DFT results

Compound  Space group  Case  Method  Result  experiment
tetragonal Np  P4/nmm  (001) biaxial strain, ε = +2%  AM05  density of states within about 0.2 eV of the Fermi level 2.487 states/eV per atom; mean Fermi velocity 1.876 10⁵ m/s  -
monoclinic Ba1 Cd2 Cs2 Se4  C2/m  -  r2SCAN  bulk modulus 20 GPa  -
Sr2ZnNSb  P21/m  -  HSE06  calculated smallest direct gap 1.520 eV  -
gamma-TeO2  -  ε_[001] = +2%, uniaxial  SG4  onset of strong absorption (10 per μm) 3.324 eV; reflectance at 589 nm 19.36 %; refractive index at 589 nm 2.572; extinction coefficient at 589 nm 0.000; refractive index at 193 nm 1.942; extinction coefficient at 193 nm 1.626  unstrained TeO2 (phase not stated): refractive index 2.35 (visible)
trigonal Li1 Na1 Nb2 S4  P-3m1  -  r2SCAN  elastic Debye temperature 474.9 K  -
monoclinic Co2 Fe3 Ni7  C2  (001) biaxial strain, ε = +1%  PBEsol  density of states within about 0.4 eV of the Fermi level 0.850 states/eV per atom; spin polarisation near the Fermi level -50.45 %; largest spin moment on one atom 2.772 μB; energy relative to the unstrained cell 3.099 meV/atom; mean in-plane stress, positive in tension 4.447 GPa  -
Cu3InO6  Cmmm  -  r2SCAN  magnetic moment 0.39 μB/atom  -
orthorhombic O3 Sn1 Sr1  Imma  ε_[010] = +3.6%, uniaxial  rigid-ion Morse (force field)  volume 13.7 Å³/atom  unstrained O3 Sn1 Sr1 (Pnma): volume 13.13 Å³/atom (diffraction)